Calculations on Ti3PtSi4 (space group Pm, No. 6) with DFT (LDA) yield a N(E) within ~0.2 eV of E_F of 0.630 states/eV per atom. With rev-vdW-DF2, we obtain for Al3Ga4N4P3 (space group Imm2, No. 44) (under uniaxial strain of +4.5% in the [010] direction) a N(E) within ~0.4 eV of E_F of 0.043 states/eV per atom, an E(ε) − E(0) of 15.38 meV/atom and a σ_uniaxial (tensile > 0) of 7.243 GPa. Calculations on CdYPd5AsP (space group P4mm, No. 99) with MACE-MPA-0 (machine-learned potential) yield an arithmetic mean of the Voigt and Reuss shear moduli of 31.69 GPa, a Hill Young's modulus E_H of 87.01 GPa, a second-order elastic constant C11 of 154.7 GPa, a second-order elastic constant C12 of 73.06 GPa, a second-order elastic constant C13 of 106.1 GPa and a second-order elastic constant C33 of 156.5 GPa. With DFT-PBEsol, we obtain for Ca2BiI (space group R-3m, No. 166) (ordered P2/m structure with 50% unlike-atom pairs) an energy relative to the R-3m ordering of 0.000 meV/atom. With TPSS, we obtain for L10 FePt (space group P4/mmm) a net spin moment of 1.7 μB/atom. Measurements on FePt (P4/mmm) find a net moment of 1.7 μB/atom. Calculations on Ba3ZrTiRuO9 (space group Amm2, No. 38) with DFT-PBEsol yield an E_form of -2.8 eV per atom. Calculations on Ca4MgTe4S (space group Immm, No. 71) with evGW0@r2SCAN yield a calculated band-gap energy of 3.3 eV. With r2SCAN-L, we obtain for cubic KTaO3 (-1% equibiaxial strain in (110)) (remark: doubtful) a hole effective mass (harmonic mean over directions) of 1.540 m_0. Calculations on ZrPd3 (space group Pm-3m, No. 221) with DFT (r2SCAN) yield a N(E) within ~0.2 eV of E_F of 0.417 states/eV per atom, a mean carrier speed at the Fermi energy of 2.559 10⁵ m/s, an arithmetic mean of the Voigt and Reuss shear moduli of 83.52 GPa, a Hill Young's modulus E_H of 218.2 GPa, a second-order elastic constant C11 of 276.0 GPa and a second-order elastic constant C12 of 144.0 GPa. With DFT-PBEsol, we obtain for In2Ga5P7 (space group R3m, No. 160) an effective mass of electrons of 0.16 m_0. Calculations on Ca4Cu4TeSSe4 (space group P-1, No. 2) with DFT (r2SCAN) yield a mass per unit volume of 4.691 g cm⁻³, a mean NN distance of 2.539 Å, a lattice parameter a of 5.891 Å, a b-axis lattice constant of 7.240 Å, a lattice constant c of 8.406 Å and an average Ca-site bond length (first coordination sphere) of 3.146 Å. Calculations on Li2EuGeS4 (space group I-42m, No. 121) ((100) in-plane biaxial strain of +1.5%, no out-of-plane cell relaxation) with DFT (r2SCAN) yield a net spin moment of 0.9 μB/atom. Calculations on C14H24N2NiO15P4 (space group C2/c) with r2SCAN+rVV10 yield a volume of 9 Å^3/atom. Measurements on C14H24N2NiO15P4 (C2/c) find a volume of 9.56 Å³/atom (293 K, diffraction). Calculations on CoNiCu3Al5 (space group P4mm, No. 99) with MACE-MPA-0 (machine-learned potential) yield an E_form of -0.4 eV per atom. Calculations on LiS (space group F-43m) with r2SCAN+D3(BJ) yield a calculated band-gap energy of 0.0 eV. Calculations on PdAlSn (space group R3m, No. 160) with DFT-PBEsol yield a volume of 18 Å^3/atom. With DFT-PBEsol, we obtain for Ag3AsO4 (space group P-43n, No. 218) (-1% equibiaxial strain in (001)) a volume of 14 Å^3/atom. When unstrained Ag3AsO4 (P-43n) is measured, the volume is 14.31 Å³/atom (diffraction). With optPBE-vdW, we obtain for Mg4SnSiO8 (space group P3m1, No. 156) a hole effective mass (harmonic mean over directions) of 3.322 m_0. With evGW0@r2SCAN, we obtain for Sr2CuF6 (space group Cmce, No. 64) a calculated band-gap energy of 8.9 eV. Calculations on CdSn2HgSe4 (space group P2/m) with PET-OMat-S (machine-learned potential) yield a volume of 26 Å^3/atom. With r2SCAN+D3(BJ), we obtain for CO2-III (space group Cmce, No. 64) (under uniaxial strain of +2.4% in the [100] direction) a volume of 14 Å^3/atom. Measurements on unstrained CO2 (Pa-3) find a volume of 14.82 Å³/atom (150 K, diffraction). With DFT (r2SCAN), we obtain for Cs2FeF6 (space group P-3m1, No. 164) (magnetic moments reversed on every other (10-10) plane) a highest spin moment of any atom of 3.609 μB. With DSH, we obtain for C16H4F10N4 (space group P-1) (at 1 GPa) a calculated min. direct gap of 5.092 eV. Calculations on Ga7AlSe5S3 (space group P3m1, No. 156) with rev-vdW-DF2 yield an effective mass of electrons of 0.15 m_0.